First-principles data

r2SCAN+rVV10 gives LaCCl (C2/m) a net magnetic moment of 0.00 μB/atom.

r²SCAN gives Ca₂Gd₃Pt₂Sb (I4̄2m) a volume of 26.8 Å³/atom.

r²SCAN gives Y₂O₃ (R3̄c) a net magnetic moment of 0.00 μB/atom.

r2SCAN+rVV10 predicts that Ba₂PCl (R3̄m) has a formation energy of -2.00 eV/atom.

Our DFT code (LDA, rigid bands) predicts that H|Ge2|CN with 14.5×10¹² holes per cm² has a Stark shift of the gap of -28 meV.

VASP (LAK) gives GaInP2 on GaIn3As4 at +0% strain, cation first (remark: positive if it keeps its carrier in the second material) a valence band offset of 0.123 eV and a conduction band offset of 0.546 eV.

r²SCAN gives CaRh₂Ge₂(103) surface (I4/mmm) a work function of 4.07 eV.

r²SCAN gives NpCu4Al8 (I4/mmm) a volume of 15.0 Å³/atom.

r2SCAN+rVV10 predicts that CrIBr₂ (C2/m) (remark: the magnetic order is undecided) has a net magnetic moment of 0.75 μB/atom.

r2SCAN+rVV10 predicts that PbHfSi2O8 (Pmma) has a net magnetic moment of 0.00 μB/atom.

r2SCAN+rVV10 predicts that Ca3Ir4Ge4 (I-43m) has a net magnetic moment of 0.00 μB/atom.

PBE gives RbKSi2H6 (R-3m) a volume of 20.3 Å³/atom.

r2SCAN hyperfine tensor predicts that VV⁰ in 3C-SiC with back Sn at (−2, +0.2, −2)% strain has a dipolar coupling b of ¹³C at C1 of 19.5 MHz.

r²SCAN predicts that the (01-12) surface of Li2Al3SbO8 (R-3m) (another cut) has a surface energy of 1.81 J/m2.

r²SCAN predicts that ThUSe₂ (P4/mmm) has a volume of 25.9 Å³/atom.

VASP (r2SCAN) predicts that GaP containing 2×10¹³ Mg atoms/cm³ and strained by +0.6% (remark: the next with an even envelope) has a splitting to the next level of 33.3 meV.

r2SCAN+rVV10 predicts that wolframite-type MgMoO₄ has a volume of 10.8 Å³/atom. In experiments on MgMoO4 (C2/m), the volume is 13.23 Å³/atom (293 K, diffraction).

PBE gives hydrogen in copper with 100 ppm of yttrium at 150°C a migration barrier of 0.355 eV and a trap's binding energy of 0.215 eV.

r2SCAN+rVV10 gives Cs₂Ta₃SnSb₄ (R3̄m) a formation energy of -0.40 eV/atom.

HSE (33% exact exchange) with Kumagai-Oba correction gives a sample of ZnTe grown at 1000 °C (anion share 1) with 10^20.6 Cu and 10^16 Cl dopant atoms per cubic centimeter an acceptor level of 0.0978 eV.

r²SCAN gives the (20-21) surface of LaNiAl (P-62m) (no spin) a surface energy of 1.13 J/m2.

r2SCAN+rVV10 predicts that Si2O3S (Ima2) has a volume of 17.4 Å³/atom.

PBE predicts that BaRuGe (P4/nmm) has a density of 6.15 g/cm³, an energy above competing phases of -14 meV/atom, a cohesive energy of 4.56 eV/atom and a states at Fermi level of 0.42 per eV per atom.

r2SCAN+rVV10 gives Hg₃Te₂Cl₂ (I2₁3) a volume of 28.8 Å³/atom. Experiment gives Hg3Te2Cl2 (I213) a volume of 29.01 Å³/atom (diffraction).